Computed values

GeAs2 (Pa-3)
functional: MS-PBEl
N(E) within ~0.4 eV of EF: 0.359 states/eV per atom

B4P2AsSb (P-4m2, tetragonal)
functional: PET-OMat-S (machine-learned potential)
Hill-averaged shear modulus GH: 114.5 GPa
E_Hill: 265.5 GPa
elastic stiffness coefficient c11: 289.2 GPa
elastic stiffness coefficient c12: 31.35 GPa
elastic stiffness coefficient c13: 67.58 GPa
elastic stiffness coefficient c33: 257.1 GPa

Ru2RhTa (I-4m2, tetragonal)
functional: DFT (PBEsol)
crystallographic density Dx: 14.09 g/cc
average nearest-neighbor distance ⟨dNN⟩: 2.724 Å
lattice parameter a: 3.860 Å
length of lattice vector c: 7.689 Å
average distance from the Ru site to its 12 nearest neighbors: 2.726 Å

SnAgBaNaSe4 (I-4, tetragonal)
functional: TM
remark: doubtful: it includes the strain energy of another functional's geometry
ΔHf: -1.0 eV/atom

PbZnCuAgTe4 (I-4, tetragonal)
functional: DFT (PBEsol)
N(E) within ~0.2 eV of EF: 0.334 states/eV per atom
Hill-averaged shear modulus GH: 14.37 GPa
E_Hill: 39.16 GPa
elastic stiffness coefficient c11: 60.51 GPa
elastic stiffness coefficient c12: 41.41 GPa
elastic stiffness coefficient c13: 41.56 GPa

CrHfAs2 (P-3m1), +2% biaxial strain in the (0001) plane, other dimensions held
functional: r2SCAN meta-GGA
N(E) within ~0.4 eV of EF: 0.455 states/eV per atom
highest phonon frequency at q = 0 for the cell used in the calculation: 231.9 cm^-1
max. atomic spin moment ms: 3.262 μ_B
energy relative to the unstrained structure: 10.43 meV/atom
half-trace of the in-plane stress tensor (compression negative): 4.327 GPa

m-lanthanum niobate
functional: DFT-LDA
calculated band-gap energy: 3.8 eV
measured: band gap = 4.35 eV (monoclinic fergusonite, powder, UV-vis diffuse reflectance)

In2Al5As4Bi3 (R3m, rhombohedral)
functional: DFT (PBEsol)
lowest optical phonon frequency at Γ (imaginary shown as negative): 16.36 cm^-1

WC-type tantalum carbide (P-6m2, hexagonal), shear strain of +1.12% between the [11-20] and [1-100] directions
functional: HSE06 hybrid DFT
calculated band-gap energy: 0.0 eV

MgPb2Sn2Te5 (Imm2)
functional: r2SCAN meta-GGA
effective mass of electrons: 0.22 m_0

Au4CuY (R3m, rhombohedral)
functional: HSEsol
calculated band-gap energy: 0.0 eV

ordered AlSb0.6As0.4 (Cm, monoclinic), biaxially strained by +2.25% in the (001) plane, cell otherwise fixed
functional: HSEsol
calculated band-gap energy: 1.7 eV

A15 AuTa3 (Pm-3n, cubic), biaxial ε∥ = +0.5%, (001) plane
functional: TM
N(E) within ~0.2 eV of EF: 1.474 states/eV per atom
energy relative to the unstrained structure: 1.167 meV/atom
half-trace of the in-plane stress tensor (compression negative): 2.301 GPa

W3TaN4 (Cmm2, orthorhombic)
functional: SevenNet-l3i5 (machine-learned potential)
K0: 390 GPa

BF2 (P21/c, monoclinic), pressure: 2 GPa
functional: r2SCAN+D3(BJ)
volume per atom: 11 Å3/atom
measured: BF2 (P21/c) at ambient pressure: volume = 14.07 Å³/atom (diffraction)

magnesium hexafluorosilicate (R-3, rhombohedral)
functional: HLE16
calculated band-gap energy: 9.9 eV

AlAuS2 (R-3m, rhombohedral)
functional: DFT-LDA
harmonic average of the effective mass of holes over crystal directions: 0.596 m_0
Hill-averaged shear modulus GH: 31.60 GPa
E_Hill: 85.10 GPa
elastic stiffness coefficient c11: 120.3 GPa
elastic stiffness coefficient c12: 42.79 GPa

Hg4SnSe5 (I-4, tetragonal)
functional: DFT-LDA
volume per atom: 30 Å3/atom

NiHf2 (I4/mcm, tetragonal)
functional: r2SCAN+SOC
volume per atom: 18 Å3/atom
measured: volume = 17.95 Å³/atom (diffraction)

InAl3Sb4 (Pmm2), +1.6% uniaxial strain along [100]
functional: HSE06 hybrid DFT
calculated band-gap energy: 1.4 eV

PdLaSi (P-6m2, hexagonal)
functional: AM05
ΔHf: -0.9 eV/atom

AlZnBS4 (I-4, tetragonal)
functional: DFT (PBEsol)
harmonic average of the effective mass of holes over crystal directions: 1.089 m_0
Hill-averaged shear modulus GH: 33.25 GPa
E_Hill: 85.32 GPa
elastic stiffness coefficient c11: 98.70 GPa
elastic stiffness coefficient c12: 35.29 GPa

Ag3Mg (I4/mmm, tetragonal)
functional: r2SCAN meta-GGA
electrical resistivity at 300 K: 3 micro-ohm cm

CoSn2 (I4/mcm)
functional: HSE06 hybrid DFT
volume per atom: 18 Å3/atom
measured: volume = 18.42 Å³/atom (diffraction)